HgTe (#154) by rSCAN -> volume 32.6 Å³/atom; vs lab value: HgTe (F-43m): volume = 33.85 Å³/atom (diffraction)